Within vdW-DF-cx, InZn (Pmma) (on the lattice of MgZn) is found to have a density of states within about 0.2 eV of the Fermi energy of 0.369 states/eV per atom.
Within r2SCAN+rVV10, ReMoS₃Se (P3m1) (remark: doubtful: it includes the strain energy of another functional's geometry) is found to have a formation enthalpy of -0.64 eV atom⁻¹.
SnSiO4 (Cmmm) (+1.6% biaxial strain in the (100) plane) was studied in rigid-ion Morse (force field), where its volume per atom equals 10.3 Å3/atom.
Within PET-OMat-S (machine-learned potential), Nb3W3Co6Ag (Cm) is found to have a compression modulus of 209 GPa.
Within PW91, NbTaN₂ (P6̄) (+3% biaxial strain in the (0001) plane) is found to have a density of states within about 0.4 eV of the Fermi energy of 0.135 states/eV per atom.
Ga4SbAs3 (P-43m) (on the lattice of In4SbAs3) was studied in PBE+D3 (remark: doubtful: the k-mesh, or the interpolation on it, may be too coarse), where its polycrystalline P-wave velocity equals 3.509 km/s, its transverse sound velocity v_t of the polycrystalline aggregate equals 2.446 km/s and its Debye temperature from elastic constants equals 252.2 K.
Within GW (G0W0 from PBE), CaCdF₄ (Cmmm) is found to have a calculated band-gap energy of 7.78 eV.
Experimentally, unstrained SiC (F-43m) has a volume of 10.35 Å³/atom (diffraction). zinc-blende SiC (+1.2% uniaxial strain along [110]) was studied in non-SCC DFTB (tight binding), where its volume per atom equals 10.6 Å3/atom.
Within DFT (PBEsol), CuPdCoMn (Pmm2) is found to have a calculated band-gap energy of 0.00 eV.
Pb₂SbPO₆ (Fm3̄m) (on the lattice of Ba2SbPO6) was studied in DFT (PBE), where its mean nearest-neighbour distance equals 2.050 Å and its mean distance between the lead site and the 12 closest atoms equals 2.896 Å.
AgAs₃ (Pm3̄m) was studied in r2SCAN+D3(BJ), where its calculated band-gap energy equals 0.00 eV.
Within DFT (LDA), ZrHfO₄ (Pc) (+1% uniaxial strain along [001]) is found to have a CBM effective mass of 1.79 m₀.
AgCoRhNb (Pmmm) was studied in MACE-MPA-0 (machine-learned potential), where its wavenumber of the lowest-lying optical phonon at the Brillouin zone centre (negative if imaginary) equals 63.45 1/cm.
NbTa₅N₃ (Cm) was studied in DFT (PBE), where its density of states within about 0.2 eV of the Fermi energy equals 0.368 states/eV per atom.
When CdSe (F-43m) is measured, the Young's modulus is 53 GPa (film, on GaSb (211)B substrate, nanoindentation). When CdSe (P63mc) is measured, the shear modulus is 15.3 GPa. zinc-blende CdSe (F4̄3m) was studied in DFT (PBE), where its G_VRH equals 14.98 GPa, its E_VRH equals 40.42 GPa, its C11 equals 56.31 GPa, its C12 equals 38.91 GPa and its C44 equals 21.55 GPa.
Within DFT (PBEsol), NbTaO₅ (Pmc2₁) is found to have a static ε_r of 15.4.